We ran DFT (r2SCAN) on NiPdGe in P4/nmm and found that its V/N is 13.5 Å^3/atom.
When ScZrO2 in R-3m (no spin) is calculated with DFT (r2SCAN), the V/N is 11.6 Å^3/atom.
When Na4Ge2Te5 in P-1 is calculated with r²SCAN+rVV10, the V/N is 30.4 Å^3/atom. When Na4Ge2Te5 (P-1) is measured, the volume is 31.18 Å³/atom (diffraction).
When BiInSeS2 in P2_1/m is calculated with DFT (r2SCAN), the V/N is 27.0 Å^3/atom.
We ran DFT (r2SCAN) on Cu5Sc5O13 in P1 and found that its V/N is 11.6 Å^3/atom.
We ran r²SCAN+rVV10 on Tl3NbTe4 in I-43m and found that its V/N is 35.6 Å^3/atom.
When ErNi4Ge in Cmmm is calculated with DFT (r2SCAN), the V/N is 13.5 Å^3/atom.
When MgAg3In3 in R-3m is calculated with DFT (r2SCAN), the V/N is 21.0 Å^3/atom.
When LiBaYTe3 in Cmcm is calculated with r²SCAN+rVV10, the V/N is 32.0 Å^3/atom.
We ran DFT (r2SCAN) on FeZr23N12 in Pmm2 and found that its V/N is 15.9 Å^3/atom.
When K2ZrTe3 in P21/c is calculated with r²SCAN+rVV10, the V/N is 35.7 Å^3/atom.
We ran DFT (r2SCAN) on Sr6Si2O in P2_1/c and found that its V/N is 31.5 Å^3/atom.